DFT results

With PET-OMAD-S (machine-learned potential), we obtain for ordered SnS0.5Se0.5 in #166 a volume of 24.9 Å3/atom.
Calculations on caesium lead fluoride in #140 with SevenNet-0 (machine-learned potential) yield a volume of 23.1 Å3/atom. Measurements on CsPbF3 (Pm-3m) find a volume of 22.12 Å³/atom (diffraction).
Calculations on Ag11CuSn4 in Amm2 with PET-OMat-S (machine-learned potential) yield a volume of 19.1 Å3/atom.
Calculations on Pt3IrGe2Si2 in #6 with PET-OMat-S (machine-learned potential) yield a volume of 15.8 Å3/atom.
Calculations on TaNbS5 in #74 (at 1 GPa) with DFT-PBE yield a volume of 24.6 Å3/atom.
With MACE-MPA-0 (machine-learned potential), we obtain for IrMoO5 in #38 (biaxially strained by +2.4% in the (001) plane) a volume of 14.1 Å3/atom.
With rev-vdW-DF2, we obtain for HfNbSe2Te2 in P3m1 a volume of 26.5 Å3/atom.
Calculations on ScGaO3 in #8 with DFT-PBE yield a volume of 11.7 Å3/atom.